{"compound": "CdCl2", "space_group": "R-3m", "method": "optB88-vdW", "atomic volume [Å³ per atom]": 25.1, "experiment": "volume 24.94 Å³/atom (diffraction)"}